PBEsol predicts that ZrGeO4 (space group C2221) (on the lattice of TiGeO4) has a calculated electronic band gap of 4.71 eV.
HSE06 gives ordered PbZn2S2.5Se0.5 (space group R3m) (lattice fixed to that of Hg2Zn4S5Se) a calculated electronic band gap of 1.51 eV.
HSE06 predicts that GeSi2N4 (space group Fd-3m) (under an applied pressure of 2.5 GPa) has a calculated electronic band gap of 4.80 eV.
PBEsol gives NaLiBe2Sb2 (space group P-3m1) a calculated electronic band gap of 0.87 eV.
LDA gives cubic ScF3 a calculated electronic band gap of 6.14 eV.
PBEsol+SOC gives Sb3Se2 (space group R-3m) (-3.6% biaxial strain in the (0001) plane) a calculated electronic band gap of 0.00 eV.
HSE06+D3(BJ) gives Bi3SbP4S4 (space group P1) a calculated electronic band gap of 1.23 eV.
HSE06 predicts that LaRb3Br6 (space group C2/m) has a calculated electronic band gap of 5.50 eV.
HSEsol gives AlSc2In (space group Cmcm) a calculated electronic band gap of 0.00 eV.
rMS-RPBEl predicts that CuPdScGe2 (space group I-4m2) (-3.6% biaxial strain in (001), no Poisson relaxation) has a calculated electronic band gap of 0.00 eV.
r2SCAN predicts that ordered Ba0.5Sr1.5MgSb1.5As0.5 (space group Cm) has a calculated electronic band gap of 1.23 eV.
GW (G0W0 from HSE06) gives Al2SnTe (space group I-42d) a calculated electronic band gap of 1.87 eV.
DD-RSH-CAM gives Ac2AlInTe4 (space group Pm) a calculated electronic band gap of 1.62 eV.
HSE06 gives ordered AlP0.25As0.25Sb0.5 (space group R3m) a calculated electronic band gap of 1.21 eV.
DD-RSH-CAM gives Ga3Sr3Ge2SbO14 (space group P321) (+3% biaxial strain in (0001), no Poisson relaxation) a calculated electronic band gap of 6.78 eV.
HISS gives Nb3N (space group P-6m2) (lattice fixed to that of Re3N) a calculated electronic band gap of 0.00 eV.
r²SCANh predicts that ordered Cs0.25Rb0.25K0.5O (space group C2) has a calculated electronic band gap of 3.46 eV.
HISS predicts that MgHgSi2As3P (space group P1) has a calculated electronic band gap of 2.17 eV.
sX-LDA gives AuCaSb (space group P63mc) (-1.2% uniaxial deformation along [1-100]) a calculated electronic band gap of 0.00 eV.
PBEsol gives RhScSe (space group F-43m) a calculated electronic band gap of 0.00 eV.
r2SCAN gives ordered Zr0.75Ti0.25O2 (space group P-43m) (+1.6% biaxial strain in (001), no Poisson relaxation) a calculated electronic band gap of 3.82 eV.
r2SCAN gives ZnCuPdSc (space group F-43m) a calculated electronic band gap of 0.00 eV.
r2SCAN predicts that K2NiF4-type Ca2SiO4 (+4.5% shear deformation between [001] and [100]) has a calculated electronic band gap of 4.90 eV.
LDA predicts that K2NiF4-type CdCs2Cl4 has a calculated electronic band gap of 3.03 eV. Experimentally, CdCs2Cl4 (Ruddlesden-Popper n=1, I4/mmm) has an optical gap of 4.91 eV (nanostructure, 11 nm, diffuse reflectance UV-vis).